Computed values

[DFT (r2SCAN)] monoclinic VLa2LiO6 (space group P2_1/c, #14): modulus of rigidity (G) = 68 GPa, Young's modulus = 169 GPa
[DFT (r2SCAN)] VW3 (space group Fm-3m), (331) surface: specific surface energy = 3.68 J m-2
[r²SCAN+U] Fe2TaO5 (space group P-1) (remark: without LO-TO splitting): highest Γ-point phonon frequency = 817 cm⁻¹
[DFT (PBEsol)] spinel-type MoLi2O4: magnetic moment = 0.00 μB per atom
[DFT (r2SCAN)] rhombohedral Ni4NaO5 (space group R-3m, #166): bulk modulus B = 172 GPa
[DFT (PBEsol)] Cu3Pt6SiB3S14 (space group P2221): magnetic moment = 0.00 μB per atom
[hybrid DFT (HSE06)] orthorhombic ScCsO2 (space group Cmce, #64): calculated bandgap energy = 4.95 eV
[DFT (r2SCAN)] orthorhombic LaSiP3 (100) (space group Pna2_1, #33): specific surface energy = 0.67 J m-2
[DFT (r2SCAN)] tetragonal PdMnMg (space group P4/nmm, #129): modulus of rigidity (G) = 39 GPa, Young's modulus = 101 GPa
[DFT (PBEsol)] orthorhombic W2Si3O12 (110) (space group Cccm, #66): ionization potential = 6.86 eV
[r²SCAN+U] WO3 (space group R3), (11-20) surface (remark: may be polar): specific surface energy = 0.83 J m-2
[hybrid DFT (HSE06)] tetragonal SrLi2GeS4 (space group I-42m, #121): mean atomic volume = 21.0 Å³ per atom [experiment: volume = 20.73 Å³/atom (293 K, diffraction)]
[HSEsol] AgAu4I5 (space group C2221): calculated lowest direct bandgap = 2.96 eV, bandgap calculated with spin–orbit coupling (SOC) = 2.73 eV, theoretical density = 7.48 g/cc, energy relative to competing phases = 37 meV per atom
[HSEsol] monoclinic Mg3CuRbTe4 (space group Pm, #6): calculated bandgap energy = 2.47 eV
[G0W0@r²SCAN] HfGe2O6 (space group P42/mnm), start: r²SCAN, carriers: holes: G0W0 hole effective mass along the lightest direction = 1.99 m₀, m_h* (G0W0, heaviest direction) = 2.49 m₀, assured hole density-of-states effective mass (G0W0) = 2.25 m₀, hole complexity factor (G0W0) = 1.1, assured hole Fermi-surface complexity factor N_v*K* at the G₀W₀ level = 1.1
[r²SCAN with the gap of HSE06, with independent particles] tetragonal BiIr3TiHf2Sb2 (space group I-4m2, #119): thin-film extinction coefficient (k) at λ = 365 nm = 2.30, film n at 365 nm = 4.14
[r²SCAN+rVV10] trigonal Sb2Te (12-31) (space group P-3m1, #164): WF = 4.51 eV
[DFT (r2SCAN)] BaC3F (space group P-3m1): modulus of rigidity (G) = 65 GPa, Young's modulus = 164 GPa
[DFT (r2SCAN)] LaIr2Si2 (space group I4/mmm), (103) surface: WF = 3.83 eV
[strained cells' stresses (r²SCAN+rVV10)] orthorhombic Zn2SrSb2 (space group Pnma, #62), temperature: 300, carriers: electrons, doping: 19: AMSET input longitudinal modulus = 76 GPa
[DFT (r2SCAN)] monoclinic Te2Se (001) (space group P2_1/c, #14): ionization potential = 4.96 eV
[hybrid DFT (HSE06)] rhombohedral LiCs2As7 (space group R3m, #160): calculated bandgap energy = 1.53 eV
[hybrid DFT (HSE06)] In3Ga3TeSe5Cl6 (space group P-1): mean atomic volume = 31.4 Å³ per atom
[DFT (PBEsol)] Pd2Ag3Zn (space group P4/mmm): ρ(300 K) = 2.4 uOhm cm
[DFT (r2SCAN)] orthorhombic In2AgLa3Se8 (space group Cmc2_1, #36): magnetic moment = 0.00 μB per atom
[Boltzmann equation in PET-MAD, on a structure that the potential relaxed and DFT didn't] tetragonal TiCdCu2Te4 (space group P-42m, #111), temperature: 300: proportion of lattice thermal conductivity due to interband phonon tunnelling at 300 K (Boltzmann transport, machine-learned interatomic potential) = 4.15 %, 4ph share of the total scattering rate of heat-carrying phonons at 300 K (phonon BTE with an ML potential) = 22.1 %, phonon mean free path at 50% cumulative lattice thermal conductivity at 300 K (BTE, machine-learning potential) = 51.2 nm, lattice thermal conductivity along the a axis at 300 K from the Boltzmann transport equation with a machine learning interatomic potential = 1.69 W/(m·K), κ_ph,b (300 K, MLIP + BTE) = 1.69 W/(m·K), c-axis phonon thermal conductivity κ_ph at T = 300 K (Boltzmann transport equation, MLFF) = 0.46 W/(m·K)
[r²SCAN+U] monoclinic Ti3Mn4Ge2O18 (space group C2/m, #12): bulk modulus B = 180 GPa
[hybrid DFT (HSE06)] cubic Al3Ga2LiO8 (space group P4_332, #212): calculated bandgap energy = 5.92 eV
[DFT (r2SCAN)] monoclinic PtGeO4 (space group P2/m, #10): fully quasi-harmonic mean linear thermal expansivity at T = 300 K computed with r2SCAN = 5.1 ppm/°C, fraction of the positive contribution to thermal expansion canceled by modes with negative Grüneisen parameters at 300 K (r2SCAN) = 0.00 %, r2SCAN-calculated κ_ph/CLTE at T = 300 K = 6.41 MW/m
[DFT (PBEsol)] cubic AlNb6Sb (312) (space group Pm-3, #200): specific surface energy = 2.22 J m-2
[the bands' velocities (r²SCAN, with PBEsol's spin-orbit correction)] CrB-type HfAl (space group Cmcm), spin-orbit: if heavy: Drude plasma energy at the r2SCAN level, with any correction for the spin-orbit interaction = 4.74 eV
[TASK] tetragonal ordered In0.5Al0.5P (space group I-42d, #122): calculated bandgap energy = 2.63 eV [experiment: In0.5Al0.5P (alloy, F-43m): smallest direct gap = 2.69 eV (film, 5 K)]